Simulation summary

tin disulfide in Ibam / rVV10 / volume 29.2 Å³/atom
Ag1 Au1 In1 Y3 in I4/mmm / r2SCAN / volume 24.4 Å³/atom
TaNb3 in Cmcm / HSE06 / volume 17.9 Å³/atom
Al3 Ga2 O8 in C2/m, +1% equibiaxial strain in (010) / HSE06 / volume 9.8 Å³/atom
Cu3 In2 Te2 in R-3m / PBEsol / volume 20.9 Å³/atom
As1 Ca1 Cd1 Na1 in F-43m / PBEsol / volume 23.5 Å³/atom
O6 Sb1 Sn1 Ta1 in C2 / HSE06 / volume 12.9 Å³/atom
As1 Li1 Sr1 in P4/nmm / HSE06 / volume 23.3 Å³/atom; vs expt.: As1 Li1 Sr1 (Pnma): volume = 23.13 Å³/atom (295 K, diffraction)
Mo2 Ru2 W1 in Fmm2 / r2SCAN+rVV10 / volume 15.0 Å³/atom
3R-molybdenum diselenide / GFN1-xTB (tight binding) (remark: doubtful: it relaxed to a cell whose proportions differ from the given one's by over 8%) / volume 20.2 Å³/atom
Cd1 Mg1 S7 Zn5 in Cm / r2SCAN+rVV10 / volume 20.5 Å³/atom
NiAs-type magnesium selenide in P63/mmc / HSE06 / volume 20.4 Å³/atom
tetragonal silver cadmium iodide in I-42m, +2.4% equibiaxial strain in (100) / GFN1-xTB (tight binding) / volume 38.7 Å³/atom
Al1 Ga1 Se3 in Cmc21 / LDA / volume 22.0 Å³/atom
C1 Ge7 in Amm2, +1.6% equibiaxial strain in (001) / LDA / volume 19.4 Å³/atom
Ge1 In2 O7 Si1 in P21 / MACE-MPA-0+D3(BJ) (machine-learned potential) / volume 12.6 Å³/atom